Simulation summary

Q: What does r²SCAN+rVV10 give for tetragonal CdZnSi2As4 in I-4, tetragonal?
A: The mean atomic volume is 22.4 Å^3/atom.

Q: What does DFT-r2SCAN give for Ba2CoH6 in Fm-3m?
A: The enthalpy of formation is -0.55 eV/atom.

When SrSiN2 (P21/c) is measured, the optical gap is 4.2 eV (roughly, at an unstated temperature) and the band gap is 4.2 eV (powder, diffuse reflectance).
Task: estimate the DFT-HSE06 result for monoclinic SrSiN2 in P2_1/c, monoclinic.
Answer: calculated minimum vertical gap between the valence and conduction bands 4.20 eV and calculated E_g (with SOC) 4.07 eV

Task: estimate the DFT-r2SCAN result for cubic Ti3Rh2Al in Fd-3m, cubic.
Answer: net magnetization 0.00 Bohr magnetons per atom

Q: What does DFT-r2SCAN give for tetragonal dicobalt boride (Co2B) in I4/mcm, tetragonal?
A: The modulus of rigidity (G) is 134 GPa and the Young's modulus E is 346 GPa.

Task: estimate the the RPA on formation and cohesion (on r²SCAN's orbitals) result for rhombohedral Zr8N5 in R-3m, rhombohedral (remark: from hcp Zr).
Answer: RPA energy of formation ΔE_f -1.45 eV/atom

Task: estimate the DFT-r2SCAN result for the tetragonal CaLa2Bi2 (110) surface in P4/mbm, tetragonal.
Answer: workfunction 3.08 eV

Task: estimate the DFT-r2SCAN result for BaNi2Cu3 in P6/mmm.
Answer: theoretical density 7.91 g/cm³, energy relative to competing phases 96 meV/atom, cohesive energy 3.76 eV/atom and D(E_F) 0.36 per eV per atom